Computed values

DFT-r2SCAN gives ruthenium tungsten oxide (RuWO₄) in I4₁md, tetragonal an average volume per atom of 11.0 Å³/atom.

DFT-PBEsol gives cuprous oxide in P4₂/mnm, tetragonal an average volume per atom of 11.0 Å³/atom. Experiment gives Cu2O (Pn-3m) a volume of 12.96 Å³/atom (diffraction).

DFT-PBEsol gives hafnium scandium nitride (Hf₅Sc₂N₃) in R3̄m, rhombohedral an average volume per atom of 15.9 Å³/atom.

PET-OMat-S (machine-learned potential) gives zirconium tin molybdenum oxide (ZrSnMoO₆) in Cm, monoclinic (remark: doubtful: it relaxed to a cell whose proportions differ from the given one's by over 8%) an average volume per atom of 12.1 Å³/atom.

PET-OMat-S (machine-learned potential) gives yttrium tin carbide (Y₂SnC) in P6₃/mmc, hexagonal (uniaxially strained by -3.6% along [112̄0]) an average volume per atom of 22.1 Å³/atom.

DFT (LDA) gives Li2PtF6 in Fm-3m an average volume per atom of 11.6 Å³/atom. Experimentally, Li2PtF6 (P21/c) has a volume of 11.02 Å³/atom (diffraction).

DFT-PBEsol predicts that VFe2Ni3 in P4/mmm has an average volume per atom of 11.0 Å³/atom.

PET-OMat-S (machine-learned potential) predicts that lanthanum indium mercury telluride (LaInHgTe₃) in Cmcm, orthorhombic has an average volume per atom of 35.4 Å³/atom.

DFT-PBEsol predicts that potassium copper sulfide (KCu₃S₂) in R3̄m, rhombohedral has an average volume per atom of 17.7 Å³/atom. Experiment gives KCu3S2 (C2/m) a volume of 18.23 Å³/atom (diffraction).

DFT-r2SCAN predicts that intermetallic Rh₂CoPtAl₄ in R3̄m, rhombohedral (-1% equibiaxial strain in (0001)) (remark: doubtful) has an average volume per atom of 13.0 Å³/atom.

DFT (LDA) predicts that plutonium nickel silicide (PuNi₂Si₂) in I4/mmm, tetragonal has an average volume per atom of 14.1 Å³/atom.

DFT-PBEsol predicts that vanadium chromium germanide (V₆CrGe) in Pm3̄, cubic (uniaxially strained by -1.2% along [001]) has an average volume per atom of 12.7 Å³/atom.